Simulation summary

formula; space group; system; theory; remark; result; expt.
WMo2ReS8; Cm, monoclinic; -4.5% strain along the [010] axis, no transverse cell relaxation; PBE+D3(BJ); -; "N(E) within ~0.4 eV of EF 0.204 states/eV per atom; strain energy 25.83 meV per atom; axial stress under uniaxial loading (tensile positive) -11.44 GPa"; -
VW; R-3m; -; GGA-PBEsol; doubtful; N(E) within ~0.4 eV of EF 0.834 states/eV per atom; -
RuCo3NiSi10; Imm2, orthorhombic; biaxially strained by +2% in the (001) plane; r²SCAN; -; "N(E) within ~0.4 eV of EF 0.342 states/eV per atom; half-trace of the in-plane stress tensor (compression negative) 4.725 GPa"; -
C14 TiZn2; P63/mmc; +3% biaxial strain in the (0001) plane; GGA-PBEsol; doubtful; N(E) within ~0.4 eV of EF 1.105 states/eV per atom; -
Nb4AlC3 MAX phase; -; -0.75% uniaxial strain parallel to [1-100]; r²SCAN; -; N(E) within ~0.4 eV of EF 0.275 states/eV per atom; -
Pt2SeTe3; P-1; -; rev-vdW-DF2; doubtful; N(E) within ~0.4 eV of EF 0.360 states/eV per atom; -
Si5C7; Cm, monoclinic; biaxially strained by +0.5% in the (010) plane; GGA-PBEsol; -; "N(E) within ~0.4 eV of EF 0.099 states/eV per atom; strain energy 0.716 meV per atom; half-trace of the in-plane stress tensor (compression negative) 2.086 GPa"; -
TiMo2WTe8; Pmm2; -; r²SCAN+rVV10; -; N(E) within ~0.4 eV of EF 0.343 states/eV per atom; -
WMo3Te8; Pm, monoclinic; +1% uniaxial strain parallel to [010]; GGA-PBE; -; N(E) within ~0.4 eV of EF 0.349 states/eV per atom; -
Ta3Zr2CrN6; P3m1; on the lattice of Ta3Mo2CrN6; LAK; -; N(E) within ~0.4 eV of EF 0.384 states/eV per atom; -
Si6C5Ge; Cm, monoclinic; shear strain of +1.5% between the [100] and [010] directions; PBE+D3; -; N(E) within ~0.4 eV of EF 0.084 states/eV per atom; -
V2W5N7; Amm2, orthorhombic; shear strain of +4.5% between the [010] and [001] directions; r²SCAN; -; N(E) within ~0.4 eV of EF 0.495 states/eV per atom; -
Nb5MoC3B3; P3m1, trigonal; at p = 5 GPa; MS2; -; N(E) within ~0.4 eV of EF 0.416 states/eV per atom; -
Ti12Pb2TlSn; P-6m2, hexagonal; -; GGA-PBE; -; N(E) within ~0.4 eV of EF 1.228 states/eV per atom; -
HfNb2N3; P2/m, monoclinic; at p = 15 GPa; revTPSS; -; N(E) within ~0.4 eV of EF 0.382 states/eV per atom; -
HfZrTaN3; P21/m, monoclinic; -; GGA-PBE; -; N(E) within ~0.4 eV of EF 0.347 states/eV per atom; -
HfZrMo4N6; P312, trigonal; biaxially strained by +0.5% in the (0001) plane; GGA-PBE; -; N(E) within ~0.4 eV of EF 0.324 states/eV per atom; -
TaW2MoS8; P3m1; +1.5% uniaxial strain along [1-100]; GFN1-xTB (tight binding); doubtful: it relaxed to a cell whose proportions differ from the given one's by over 8%; "N(E) within ~0.4 eV of EF 0.243 states/eV per atom; strain energy 1.943 meV per atom; axial stress under uniaxial loading (tensile positive) 2.365 GPa"; -
Sn3Si3C4Ge2; P3m1, trigonal; -4.5% uniaxial strain parallel to [1-100]; LDA; -; N(E) within ~0.4 eV of EF 0.150 states/eV per atom; -
Ta5Pt3Si8; Pm, monoclinic; biaxially strained by +0.75% in the (001) plane; GGA-PBEsol; -; "N(E) within ~0.4 eV of EF 0.398 states/eV per atom; strain energy 1.218 meV per atom; half-trace of the in-plane stress tensor (compression negative) 1.811 GPa"; -
Mo3SnS8; Pmm2, orthorhombic; ε_biax = +2.4% in the (010) plane, all other strains zero; LDA; doubtful: the average over energy may be far from the value at the Fermi level itself, and can even change the other way; N(E) within ~0.4 eV of EF 0.234 states/eV per atom; -
Mn6Pt5Ni; Pmmm, orthorhombic; -; GGA-PBE; -; "N(E) within ~0.4 eV of EF 0.539 states/eV per atom; spin polarization near the Fermi level -12.90 %; largest on-site spin moment 3.845 μ_B"; -
Zr3Ta3Mo2Si4; Amm2, orthorhombic; shear strain of +2.4% between the [100] and [001] directions; GGA-PBE; -; N(E) within ~0.4 eV of EF 0.650 states/eV per atom; -
Re4S5SeTe2; P3m1, trigonal; at p = 2 GPa; rev-vdW-DF2; -; N(E) within ~0.4 eV of EF 0.731 states/eV per atom; -
Pt4Ni4Ge3Ti5; Pm, monoclinic; -; RPBE; -; N(E) within ~0.4 eV of EF 0.643 states/eV per atom; -
beta-Co; -; FM state; LDA; -; "N(E) within ~0.4 eV of EF 1.134 states/eV per atom; spin polarization near the Fermi level -55.73 %; largest on-site spin moment 1.644 μ_B"; Co (cubic close-packed (fcc), nanocrystalline, Fm-3m): ordered moment 1.8 μB (film, 21.6 nm, for Co, 300 K, SQUID magnetometry)
monoclinic Nb6C5; C2/m; -; GGA-PBEsol; -; N(E) within ~0.4 eV of EF 0.336 states/eV per atom; -
Mn2AgAl; P4/mmm, tetragonal; collinear AFM, moments changing sign from one (100) plane to the next; LDA; -; "N(E) within ~0.4 eV of EF 0.870 states/eV per atom; largest on-site spin moment 2.459 μ_B; energy relative to the FM-initialized state 29.19 meV per Mn atom"; -
Nb2NiCo3; P63/mmc; -; rSCAN; -; N(E) within ~0.4 eV of EF 1.417 states/eV per atom; -
NiPdRh4S8; F-43m; +1.2% biaxial strain in the (001) plane; GGA-PBEsol; -; N(E) within ~0.4 eV of EF 0.621 states/eV per atom; -
HfZr3Se8; R-3m, rhombohedral; shear strain of +1.8% between the [0001] and [1-100] directions; r²SCAN+rVV10; -; N(E) within ~0.4 eV of EF 0.311 states/eV per atom; -
Zr2Fe3Ge; P63/mmc, hexagonal; -; GGA-PBE; -; "N(E) within ~0.4 eV of EF 0.591 states/eV per atom; spin polarization near the Fermi level -7.33 %; largest on-site spin moment 1.701 μ_B"; -